Na$_2$TiTeO$_6$ (#146), -2.4% biaxial strain parallel to (0001) by rVV10 -> computed band gap E$_g$ 2.99 eV
CsVOBrCl$_3$ (#1), +2% biaxial strain parallel to (100) by DFT-r2SCAN -> computed E$_g$^dir 1.220 eV
GaB$_2$N$_2$Sb (#156) by DFT (LDA) -> E$_f$ -0.05 eV atom⁻¹
ordered Ti$_{0.5}$Zr$_{0.5}$SnP (#99) by vdW-DF3-opt1 (remark: doubtful: it includes the strain energy of another functional's geometry) -> E$_f$ -0.43 eV atom⁻¹
ordered Mg$_{0.5}$Hg$_{0.5}$S$_{0.75}$Se$_{0.25}$ (#160) by DFT-PBEsol -> E$_f$ -0.78 eV atom⁻¹
rock-salt InP (Fm-3m), -0.75% uniaxial strain along [111] by DFT-HSE06 (remark: without LO-TO splitting) -> maximum zone-center phonon frequency (no LO-TO splitting) 154 cm^-1; vs lab value: unstrained InP (zincblende, F-43m): highest zone-centre phonon = 308.2 cm⁻¹ (4.2 K, quoted from earlier work)
Zr3Au (P4/mmm), on the lattice of Nb3Au by DFT-r2SCAN -> average nearest-neighbour interatomic distance 2.841 Å, mean distance d$_{avg}$ of the 14 nearest atoms from the Zr site 3.045 Å
MgV$_2$S$_2$O$_4$ (#12) by DFT-r2SCAN -> largest normal-mode wavenumber at the simulation cell's Brillouin-zone center 878.8 cm^-1, MgV$_2$O$_6$–MgV$_2$S$_6$ mixing energy (C2/m endmembers as reference) 10.66 meV atom⁻¹
Ga4NAs2P (R3m) by DFT-HSE06 -> cell volume per atom 19.3 Å³ per atom
Cs$_2$K$_2$ZnP$_2$ (#166) by WC -> cell volume per atom 37.2 Å³ per atom
V3PdN (Pm-3m) by PET-MAD-S 1.6 (machine-learned potential) -> longitudinal acoustic velocity (polycrystalline average) 6.103 km s⁻¹, transverse acoustic velocity v$_T$ in polycrystalline form 2.651 km s⁻¹, Debye temperature (elastic) 388.7 K
ordered Cd$_{0.4}$Hg$_{0.4}$Zn$_{0.2}$Se (#160) by mBEEF (remark: doubtful: it includes the strain energy of another functional's geometry) -> E$_f$ -0.48 eV atom⁻¹
Ra$_2$LaSbO$_6$ (#148) by DFT-r2SCAN (remark: doubtful) -> C$_{13}$ 93.95 GPa, C$_{33}$ 197.2 GPa, C$_{44}$ 73.94 GPa, ν$_H$ 0.289, longitudinal acoustic velocity (polycrystalline average) 5.139 km s⁻¹, transverse acoustic velocity v$_T$ in polycrystalline form 2.801 km s⁻¹
Ni$_6$BSi$_2$ (#189) by DFT (LDA) -> average DOS within approximately ±0.2 eV of the Fermi level 0.455 states/eV per atom
Y$_2$HfN$_3$ (#12) by DFT-PBEsol -> cell volume per atom 13.1 Å³ per atom
La2SbSe (R-3m), on the lattice of La2AsSe by DFT-PBEsol -> electron-phonon resistivity at 300 K 23.4 μΩ-cm
SrPd$_2$In (#194), under uniaxial strain of -0.5% in the [11$\bar{2}$0] direction by DFT-HSE06 -> cell volume per atom 23.9 Å³ per atom
K$_2$HfTeO$_6$ (#225), under uniaxial strain of -1.2% in the [001] direction by DFT-PBEsol (remark: without LO-TO splitting) -> maximum zone-center phonon frequency (no LO-TO splitting) 843 cm^-1
SrPdF$_6$ (#148) by DFT-PBEsol -> VRH shear modulus G 9.79 GPa, aggregate Young's modulus Y (VRH) 22.75 GPa, C$_{11}$ 20.85 GPa, C$_{12}$ -1.55 GPa, C$_{13}$ 10.37 GPa
Ag$_4$Zn$_2$Al (#139) by vdW-DF-cx -> average DOS within approximately ±0.2 eV of the Fermi level 0.276 states/eV per atom
PbAt$_2$ (#186), under uniaxial strain of +2.4% in the [11$\bar{2}$0] direction by rVV10 -> cell volume per atom 45.5 Å³ per atom
Li$_3$WO$_3$F$_3$ (#146) by DFT-r2SCAN -> cell volume per atom 10.2 Å³ per atom
Cd$_2$ZnSeTe$_2$ (#44) by PET-OMAD-S (machine-learned potential) -> cell volume per atom 30.0 Å³ per atom
MgZn$_2$P$_2$ (#164) by DFT-HSE06 -> computed E$_g$^dir 2.056 eV, hole eff. mass (directional harmonic avg.) 0.295 mₑ, VRH shear modulus G 41.84 GPa, aggregate Young's modulus Y (VRH) 106.4 GPa, C$_{11}$ 157.7 GPa, C$_{12}$ 54.88 GPa